According to PBEsol, pyrite-type PdSe2 (-0.8% uniaxial strain along [110]) has an average volume per atom of 19.4 Å³/atom. In the lab, unstrained PdSe2 (Pbca) shows a volume of 21.20 Å³/atom (diffraction).

According to PBE, monoclinic Sr2HfTiO6 in #12 (remark: doubtful) has a hole conductivity effective mass (directional harmonic mean) of 1.862 m_e.

At the PBE+U level, CaNi4O6 in Cmcm shows a magnetization M of 0.55 μB/atom.

At the PBE level, monoclinic Au2CuSn3 in #12 (-2% uniaxial strain along [010]) (remark: doubtful) shows an E_strain of 0.817 meV atom⁻¹.

According to PBE, tetragonal GeSiO4 in #82 (-0.75% biaxial strain in the (110) plane) has a c lattice constant of 7.462 Å, a theoretical density of 2.898 g cm⁻³, a mean distance to the closest neighbouring atom of 1.668 Å, a shortest Ge–neighbor distance in the first coordination shell of 1.770 Å, a maximum first-shell Ge–neighbour separation r_max of 1.771 Å and a lattice strain perpendicular to the (110) planes of 0.447 %.

At the PET-MAD-S 1.6+D3(BJ) (machine-learned potential) level, BiSbSeTe2 in Cm (-1% biaxial strain in the (001) plane) shows an average volume per atom of 31.5 Å³/atom.

At the PBE+D3(BJ) level, trigonal MoVS2Se2 in #156 shows a length of lattice vector a of 3.218 Å, a c lattice constant of 12.10 Å, a theoretical density of 5.644 g cm⁻³ and a mean distance to the closest neighbouring atom of 2.412 Å.

At the LDA level, trigonal Sc4Mn7Al in #164 (-3% uniaxial strain along [11-20], other dimensions held) shows a mean density of states in a window of roughly ±0.4 eV centred on E_F of 1.084 states/eV per atom.

According to rev-vdW-DF2, tetragonal ZnSnO2 in #99 has a heat of formation of -1.29 eV atom⁻¹.

At the GFN1-xTB (tight binding) level, tetragonal Ag3Cl2Br in #139 shows a computed smallest valence-to-conduction band gap at the same k-point of 2.736 eV.

At the WC level, rhombohedral ScFeO3 in #148 shows a maximum spin magnetic moment on a single atom of 3.862 μB. In the lab, ScFeO3 (R3c) shows an ordered moment of 3.71 μB (for Fe, 5 K, neutron powder diffraction).

At the PET-OMAD-S (machine-learned potential) level, Li2AuGe in F-43m (+1.6% uniaxial strain along [001]) shows an average volume per atom of 14.5 Å³/atom. As measured, unstrained Li2AuGe (F-43m) has a volume of 14.68 Å³/atom (diffraction).

According to PET-OMAD-S (machine-learned potential), monoclinic SrC2N2S2 in #15 has an average volume per atom of 18.6 Å³/atom. Experimentally, SrC2N2S2 (C2/c) has a volume of 19.12 Å³/atom (diffraction).

According to LAK, monoclinic Cs4PdNiBi4 in #12 has a computed smallest valence-to-conduction band gap at the same k-point of 0.541 eV.

At the GFN1-xTB (tight binding) level, trigonal WMoSSe3 in #156 (+2% uniaxial strain along [11-20]) shows a m_e* of 0.90 m_e.

According to rigid-ion Morse (force field), triclinic Li4GeO4 in #2 (+2% biaxial strain in the (001) plane) has an E_strain of 3.089 meV atom⁻¹ and an average in-plane normal stress (+ tensile, − compressive) of 2.430 GPa.